Calculated properties

| formula | symmetry | system | method | volume [Å^3/atom] | measured |
|---|---|---|---|---|---|
| intermetallic MoPt₂ | Immm | -0.8% biaxial strain in the (100) plane | DFT (r2SCAN) | 15.0 | unstrained MoPt2 (Immm): volume 14.77 Å³/atom (diffraction) |
| AlB2-type MgB₂ | P6/mmm | -3% uniaxial strain along [11-20] | DFT (r2SCAN) | 9.3 | unstrained MgB2 (P6/mmm): volume 9.68 Å³/atom (diffraction) |